1. niobium phosphide (NbP) (space group I41md): MACE-MPA-0 (machine-learned potential) C44 97.80 GPa, Poisson's ratio ν_H in the Hill approximation 0.271, polycrystalline P-wave velocity 7.242 km/s, aggregate shear-wave velocity V_S 4.058 km/s, Debye temperature (elastic) 538.8 K [observed: C44 109 GPa (tetragonal non-centrosymmetric, single crystal, 77 K, ultrasound pulse-echo)]
2. Al1 Ba1 Ge1 (space group P-6m2): PET-MAD-S 1.6 (machine-learned potential) C44 33.83 GPa, Poisson's ratio ν_H in the Hill approximation 0.213, polycrystalline P-wave velocity 4.620 km/s, aggregate shear-wave velocity V_S 2.790 km/s, Debye temperature (elastic) 301.3 K
3. As2 In3 P1 (space group P3m1): PET-OMAD-S (machine-learned potential) C44 23.18 GPa, Poisson's ratio ν_H in the Hill approximation 0.292, Vickers hardness H_V from an empirical formula 4.072 GPa, polycrystalline P-wave velocity 4.149 km/s, aggregate shear-wave velocity V_S 2.249 km/s, Debye temperature (elastic) 248.2 K
4. Al6 As4 P1 Sb1 (space group R3): PET-OMAD-S (machine-learned potential) C44 29.08 GPa
5. As2 Ga3 Sb1 (space group P3m1): DFT (PBEsol) C44 33.24 GPa, Poisson's ratio ν_H in the Hill approximation 0.254, Vickers hardness H_V from an empirical formula 5.466 GPa, polycrystalline P-wave velocity 4.507 km/s, aggregate shear-wave velocity V_S 2.589 km/s, Debye temperature (elastic) 294.2 K
6. SrFe2TiO6 (space group P4/mmm): CHGNet 0.3.0 (machine-learned potential) C44 61.20 GPa, Poisson's ratio ν_H in the Hill approximation 0.325, polycrystalline P-wave velocity 7.417 km/s, aggregate shear-wave velocity V_S 3.779 km/s, Debye temperature (elastic) 563.3 K
7. Ga1 In2 N6 Sc3 (space group P3m1): PET-OMAD-S (machine-learned potential) C44 99.62 GPa, Poisson's ratio ν_H in the Hill approximation 0.253, polycrystalline P-wave velocity 7.317 km/s, aggregate shear-wave velocity V_S 4.209 km/s, Debye temperature (elastic) 619.5 K
8. Al1 Ru1 Ti2 (space group P4/mmm): MACE-MPA-0 (machine-learned potential) C44 88.69 GPa, Poisson's ratio ν_H in the Hill approximation 0.360, polycrystalline P-wave velocity 6.278 km/s, aggregate shear-wave velocity V_S 2.937 km/s, Debye temperature (elastic) 398.3 K
9. CuPt-ordered Ga2AsSb (space group R3m): PET-MAD-S 1.6 (machine-learned potential) C44 31.12 GPa, Poisson's ratio ν_H in the Hill approximation 0.246, Vickers hardness H_V from an empirical formula 5.186 GPa, polycrystalline P-wave velocity 4.346 km/s, aggregate shear-wave velocity V_S 2.522 km/s, Debye temperature (elastic) 281.8 K
10. Cd1 Hg6 Se3 Te4 (space group R3m): Stillinger-Weber (force field) C44 15.03 GPa, Poisson's ratio ν_H in the Hill approximation 0.338, polycrystalline P-wave velocity 2.950 km/s, aggregate shear-wave velocity V_S 1.459 km/s, Debye temperature (elastic) 154.8 K
11. Pb6 Sn1 Te7 (space group R-3): SevenNet-0 (machine-learned potential) C44 34.49 GPa, Poisson's ratio ν_H in the Hill approximation 0.264, polycrystalline P-wave velocity 2.965 km/s, aggregate shear-wave velocity V_S 1.679 km/s, Debye temperature (elastic) 169.8 K
12. beta-scandium: RPBE C44 32.34 GPa, Poisson's ratio ν_H in the Hill approximation 0.377 [observed: Sc (hcp, α, P63/mmc): Poisson's ratio 0.279 (298 K)]